Q: What does PBEsol give for Bi2SbSe4 (space group Imma)?
A: The bulk modulus is 46 GPa.

Task: estimate the PBEsol+SOC result for Mn4TiSc (space group P4/mmm, No. 123).
Answer: density of states within about 0.2 eV of the Fermi level 1.028 states/eV per atom, largest spin moment on one atom 1.023 μB and largest orbital moment on one atom, in size 0.006 μB

Task: estimate the DD-PBE0 result for C8H8Br4 (space group P21/c, No. 14) (at 1 GPa).
Answer: calculated band gap 5.54 eV

Task: estimate the PET-OMat-S (machine-learned potential) result for Mo5Ti3 (space group P4/mmm, No. 123).
Answer: elastic constant C11 273.7 GPa, elastic constant C12 133.3 GPa, elastic constant C13 137.9 GPa, elastic constant C33 251.1 GPa and elastic constant C44 -13.76 GPa

Q: What does PBEsol give for Fe3VTa2 (space group R-3m, No. 166) (spins parallel) (remark: doubtful)?
A: The net magnetic moment is 0.35 μB per atom.

Task: estimate the MACE-MPA-0 (machine-learned potential) result for OsCr3 (space group Pm-3n, No. 223).
Answer: formation energy 0.03 eV per atom

Task: estimate the WC result for ordered Sn0.75Ge0.25Se (space group R3m, No. 160) (remark: doubtful: it includes the strain energy of another functional's geometry).
Answer: formation energy -0.38 eV per atom

Task: estimate the HSE06+D3 result for Ga2In4Se5S (space group P3m1, No. 156) (at 6 GPa).
Answer: volume 23.8 Å³ per atom

Task: estimate the PBEsol result for MgAg2TiSe4 (space group I-4) (remark: doubtful).
Answer: mean electron effective mass 0.97 electron masses

Q: What does r²SCAN-L give for tellurium (space group P3121, No. 152) (+2.4% uniaxial strain along [0001], other dimensions held)?
A: The calculated band gap is 0.39 eV.
Experiment gives unstrained Te (P3121) a band gap of 0.32 eV (298 K).

Q: What does HSE06 give for CaBAsO5 (space group P3121, No. 152)?
A: The volume is 11.6 Å³ per atom.

Task: estimate the TASK result for carbon dioxide (space group Pbcn, No. 60) (remark: doubtful).
Answer: hole mass (harmonic mean over directions) 4.230 m_e

Task: estimate the PBEsol result for InNa2H5 (space group P4/mmm, No. 123).
Answer: formation energy 0.09 eV per atom

Task: estimate the r²SCAN result for Ga5In2P5Sb2 (space group R3m, No. 160) (on the lattice of In2Ga5As5Sb2).
Answer: mean distance to the nearest neighbour 2.493 Å and mean distance from the P site to its 4 nearest neighbours 2.530 Å

Q: What does r²SCAN+rVV10 give for Cu2STe (space group I-42d)?
A: The formation energy is -0.19 eV per atom.

Task: estimate the r²SCAN result for ordered Hf0.75Zr0.25Se0.75Te1.25 (space group P3m1, No. 156) (at 3 GPa).
Answer: calculated band gap 0.00 eV

Q: What does PBEsol give for lithium aluminum ditelluride (space group I-42d, No. 122)?
A: The lowest optical phonon at the zone centre (negative if imaginary) is 45.39 cm⁻¹, the mean electronic relative permittivity is 6.302, the long-wavelength refractive index (mean over directions) is 2.510 and the birefringence (extraordinary less ordinary index) is 0.066.

Q: What does SevenNet-0 (machine-learned potential) give for ordered LaAl0.5In0.5O3 (space group R-3, No. 148) (remark: without LO-TO splitting)?
A: The highest zone-center phonon frequency is 668 cm⁻¹.

Q: What does PBEsol give for HfBaSb2O8 (space group P-3m1, No. 164)?
A: The formation energy is -2.12 eV per atom.

Task: estimate the r²SCAN result for CdAu2GeSe2Te2 (space group Fmm2, No. 42).
Answer: volume 28.8 Å³ per atom

Q: What does optB88-vdW give for ZnCuAgY3Al3 (space group P-6, No. 174) (remark: doubtful: it includes the strain energy of another functional's geometry)?
A: The formation energy is -0.50 eV per atom.

Q: What does PBEsol give for WZnS4 (space group P2/c, No. 13)?
A: The formation energy is -0.39 eV per atom.

Q: What does LDA give for caesium metaarsenite (space group P3121, No. 152)?
A: The lowest optical phonon at the zone centre (negative if imaginary) is -68.61 cm⁻¹.

Q: What does DD-r²SCANH give for vacancy-ordered double perovskite Rb2SeBr6 (-2.4% uniaxial strain along [111])?
A: The calculated band gap is 3.32 eV.

Q: What does HSE06 give for MgHgSe2 (space group Cm)?
A: The volume is 27.9 Å³ per atom.

Q: What does PBEsol give for LiRu5Hf4 (space group P4/mmm, No. 123) (remark: without LO-TO splitting)?
A: The highest zone-center phonon frequency is 503 cm⁻¹.

Task: estimate the PBEsol result for Tl3Ti2 (space group Fdd2, No. 43) (+1.2% shear strain between [001] and [010]).
Answer: calculated band gap 0.00 eV

Task: estimate the v2-sregTM result for InLa2O2 (space group I4/mmm, No. 139) (on the lattice of La2BiO2).
Answer: density of states within about 0.2 eV of the Fermi level 0.993 states/eV per atom

Q: What does PBEsol give for rock-salt aluminium nitride (-3% uniaxial strain along [110]) (remark: doubtful)?
A: The mean electron effective mass is 0.37 electron masses.

Task: estimate the r²SCAN result for SnSe (space group Cmcm) (on the lattice of PbSe).
Answer: calculated smallest direct gap 0.808 eV
As measured, unstrained SnSe (orthorhombic (GeS-type, Pnma)) has a smallest direct gap of 1.07 eV (single crystal, 20 K, photoreflectance).

Task: estimate the PBEsol result for TlAg2CsSe2 (space group P-3m1, No. 164).
Answer: volume 27.8 Å³ per atom

Q: What does PBEsol+DMFT give for Pt2RhAg5 (space group P3m1, No. 156)?
A: The calculated band gap is 0.00 eV.